Ag3Ca2 (space group Immm, #71)
functional: DFT-r2SCAN
volume: 24.2 Å³/atom

Sc2GeTe4 (space group R-3m, #166)
functional: r2SCAN+D3(BJ)
volume: 30.9 Å³/atom

BiInCdMg (space group Pmmm, #47)
functional: r2SCAN+D3(BJ)-ATM
volume: 25.0 Å³/atom

Zr2PtNiGe2 (space group R3m)
functional: TPSS
volume: 18.2 Å³/atom

AgTiZr (space group P4/nmm, #129)
functional: r2SCAN+SOC
volume: 19.0 Å³/atom

CdBe4MgTe6 (space group P3, #143)
functional: DFT-r2SCAN
volume: 26.3 Å³/atom

Ta2Se3 (space group P21/m, #11)
functional: MACE-MPA-0 (machine-learned potential)
volume: 20.6 Å³/atom

Al2GaInN4 (space group Cm, #8)
functional: DFT-r2SCAN
volume: 11.8 Å³/atom

cubic perovskite potassium zinc fluoride
functional: AFQMC
volume: 13.3 Å³/atom
measured: volume 13.29 Å³/atom (diffraction)

Sn2Pb4SeSTe4 (space group C2, #5)
functional: PBE0
volume: 31.7 Å³/atom

Ga2MgSiO6 (space group R3, #146)
functional: DFT-PBEsol
volume: 9.2 Å³/atom

In2Al2GaBAs6 (space group Cm, #8)
functional: DFT-r2SCAN
volume: 22.8 Å³/atom

NbZrSi (space group Ima2, #46)
functional: rSCAN
volume: 17.7 Å³/atom

NiRh2YB (space group P4/mmm, #123)
functional: DFT-HSE06
volume: 13.7 Å³/atom

Cu2ZnPbSe4 (space group I-4)
functional: DFT-r2SCAN
volume: 23.9 Å³/atom

ordered Sc0.5In0.5N (space group R-3m, #166), P = 5 GPa
functional: DFT-PBEsol
volume: 11.6 Å³/atom

SnPb5Se6 (space group P-31m)
functional: DFT-r2SCAN
volume: 29.5 Å³/atom

Mg3Cu4Al (space group P4/mmm)
functional: PET-OMat-S (machine-learned potential)
volume: 14.9 Å³/atom

NiRh2Ta (space group P4/mmm, #123)
functional: DFT-r2SCAN
volume: 13.7 Å³/atom

SnHfSe4 (space group Cmmm, #65)
functional: TM
volume: 26.2 Å³/atom

Al3GaBP5 (space group R3m, #160), (0001) plane strained biaxially by -1%
functional: r2SCAN+rVV10
volume: 18.4 Å³/atom

CrNbC2 (space group Pmm2)
functional: MS-PBEl
volume: 9.9 Å³/atom

NiCu3La6 (space group Amm2, #38), -0.5% axial strain in the [010] direction
functional: DFT-PBEsol
volume: 24.8 Å³/atom

ordered In0.75Al0.25P (space group R3m, #160)
functional: MS-PBEl
volume: 24.8 Å³/atom